SnGe [Pmma, no. 51] / PW91 / volume 30.0 Å³ per atom
ThCu2Ge2 [P4/nmm, no. 129] / PBEsol / volume 17.1 Å³ per atom
Ta3Nb4TiC4 [P3m1, no. 156] / MACE-MPA-0 (machine-learned potential) / volume 13.9 Å³ per atom
alpha-lithia, under biaxial strain of +3.6% in the (110) plane / rigid-ion Morse (force field) / volume 8.6 Å³ per atom; vs measured: unstrained Li2O (Fm-3m): volume 8.26 Å³/atom (diffraction)
LaBiSc2O6 [P4/mmm, no. 123] / PBEsol / volume 13.1 Å³ per atom
Sr2CuCoO6 [P4/mmm], +1% uniaxial strain along [100] / PBEsol / volume 11.1 Å³ per atom
Cd2Pb [P63/mmc, no. 194], P = 6 GPa / r2SCAN / volume 23.4 Å³ per atom
chromium monosilicide (CrSi) [P63/mmc, no. 194] / MACE-MPA-0 (machine-learned potential) / volume 17.3 Å³ per atom; vs measured: CrSi (P213): volume 12.33 Å³/atom (diffraction)
Zr2V2GeSi [P4mm, no. 99] / SevenNet-l3i5 (machine-learned potential) / volume 16.8 Å³ per atom
germanium (Ge) / PW91 / volume 23.9 Å³ per atom; vs measured: volume 22.64 Å³/atom (298 K, diffraction)
W2S3Te [Imm2], -1.2% biaxial strain in the (010) plane / PBE+D3(BJ) / volume 19.0 Å³ per atom
Al4P2AsSb [P-42m, no. 111], ε_[110] = -1.2%, uniaxial / PBE+D3 / volume 23.5 Å³ per atom
calcium tellurate (CaTeO4) [P6222, no. 180] / PBEsol / volume 18.3 Å³ per atom; vs measured: CaTeO4 (Pna21): volume 16.87 Å³/atom (293 K, diffraction)
Ge5Si [Imm2, no. 44] / Tersoff (force field) / volume 22.2 Å³ per atom
NiSn3P4 [I-42m], at 4 GPa / PBE / volume 22.3 Å³ per atom
zinc metagermanate ilmenite, ε_[1-100] = +2%, uniaxial / rigid-ion Morse (force field) / volume 9.8 Å³ per atom
TiGe2O6 [C222, no. 21] / rigid-ion Morse (force field) / volume 17.8 Å³ per atom
RuGa3 [P42/mnm, no. 136] / PET-OMat-S (machine-learned potential) / volume 18.2 Å³ per atom; vs measured: volume 17.56 Å³/atom (diffraction)
MgZnSc4O8 [F-43m], -2.4% uniaxial strain along [001] / SevenNet-l3i5 (machine-learned potential) / volume 12.1 Å³ per atom
Ta3Nb4C7 [C2/m, no. 12] / MACE-MPA-0 (machine-learned potential) / volume 11.3 Å³ per atom
NbMoN2 [R-3m, no. 166] / PET-OMat-S (machine-learned potential) / volume 10.6 Å³ per atom
InBN2 [R3m, no. 160] / PET-MAD-S 1.6 (machine-learned potential) / volume 10.5 Å³ per atom
Ti3MoSi2C6 [C2], -1% biaxial strain in the (001) plane / SevenNet-0 (machine-learned potential) / volume 12.0 Å³ per atom
WMoS2Te2 [P-6m2, no. 187], under biaxial strain of -0.8% in the (0001) plane / r2SCAN+rVV10 / volume 21.3 Å³ per atom